Calculated properties

We ran HSE06@PBE on Li6F5Br [P2/m] (at 4 GPa) and found that its calculated bandgap energy is 4.69 eV. When SnSiO4 [P2] (-0.8% biaxial strain in the (100) plane) is calculated with HSE06, the calculated bandgap energy is 4.01 eV. We ran HSE06 on Al1 Fe1 La2 O6 [Fm-3m] (remark: doubtful: the step to a band edge, which was taken from another method's bands, may not hold here) and found that its calculated bandgap energy is 0.25 eV. We ran r2SCAN on Al2 Co1 Ru1 [P4/mmm] ((001) biaxial strain, ε_∥ = -2.4%, ε_⊥ = 0) and found that its calculated bandgap energy is 0.00 eV. We ran HSE06@PBE on β-Ga2O3 and found that its calculated bandgap energy is 3.66 eV. When it is measured, the band gap is 4.9 eV (monoclinic). When In2GaP2As [P3m1] is calculated with PBE+D3(BJ), the calculated bandgap energy is 0.39 eV. When C40 CrSi2 [P6_222] (at p = 1.5 GPa) is calculated with HSE06, the calculated bandgap energy is 1.23 eV. As measured, CrSi2 (P6222) at ambient pressure has a band gap of 0.35 eV. We ran LDA+U on Ba1 O6 Pb1 Ti2 [P4/mmm] and found that its calculated bandgap energy is 2.32 eV. When Cd2 Hg3 Mg1 Se6 [P3m1] (+3% axial strain in the [1-100] direction) is calculated with PBEsol, the calculated bandgap energy is 0.00 eV. When N2 Nb1 Ta1 [P-6m2] (at p = 3 GPa) is calculated with MS2, the calculated bandgap energy is 0.00 eV. When Al1 Ga3 P4 [R3m] is calculated with PBEsol, the calculated bandgap energy is 1.44 eV. We ran PBE0@PBE on hexagonal Ge2Sb2Te5 [P-3m1] (+1% uniaxial strain along [1-100], other dimensions held) and found that its calculated bandgap energy is 0.99 eV. Experimentally, unstrained Ge2Sb2Te5 (hexagonal, P-3m1) has an optical gap of 0.5 eV. When GaTiTaO6 [P42nm] is calculated with PBEsol, the calculated bandgap energy is 1.73 eV. When Cd3ZnS3Se [Imm2] is calculated with HSE06@PBE, the calculated bandgap energy is 2.00 eV. When rutile GeO2 [P42/mnm] (+2% uniaxial strain along [001]) is calculated with HSE06@PBE, the calculated bandgap energy is 3.24 eV. As measured, unstrained GeO2 (rutile, P42/mnm) has a band gap of 4.68 eV (10 K, optical absorption). We ran HSE06 on Cd1 H2 O2 [P3m1] and found that its calculated bandgap energy is 2.74 eV. In the lab, Cd1 H2 O2 (P-3m1) shows a band gap of 4.45 eV (nanostructure, 40 nm, optical absorption).